Calculated properties

DFT-r2SCAN predicts that a neutral Nb vacancy (site 3 of 5) in TiNb14Al (P4/mmm) (32-atom cell, from the pure elements) has a ΔE_f of 3.06 eV. DFT-HSE06 predicts that β-MgAgSb (P4/nmm) has a computed band gap of 0.00 eV. Experiment gives MgAgSb (I-4c2) a band gap of 0.16 eV (estimate from experiment). OFR2 gives a sodium-on-calcium substitution (Na_Ca) in 6R-calcium disilicide (R-3m) (1 of 8 replaced) (remark: doubtful: it includes the strain energy of another functional's geometry) a substitution energy of 1.17 eV. DFT-PBEsol predicts that the (100) surface plane of K2HOBr (P21/m) (6.3 Å thin film) has an E_surf of 0.19 J/m2. DFT-HSE06 predicts that Y substituting for Nb in ilmenite-type LiNbO3 (R-3) (1 in 8) (remark: doubtful: this method may have relaxed the cell to another structure than the given one) has an a-axis length of 5.385 Å, a c-axis length of 14.88 Å and a change in average atomic volume of 6.851 %. DFT-r2SCAN gives Ni2CuAl4 (Amm2) a ΔE_f of -0.43 eV atom⁻¹. DFT-r2SCAN predicts that a neutral gallium vacancy defect (Vac_Ga) (12-fold site) in ZrMnGa5 (P4/mmm) (28 atoms per supercell) has an average DOS within approximately ±0.4 eV of the Fermi level of 0.368 states/eV per atom, a spin polarization near the Fermi level of -10.88 %, a total spin magnetic moment of the cell of 9.578 μ_B and a maximum local spin moment of 2.849 μ_B. r2SCAN+rVV10 gives the (101) surface plane of iron diindium tetraselenide (FeIn2Se4) (I-42m) (10.3 Å thin film) a CBM depth below vacuum of 4.90 eV.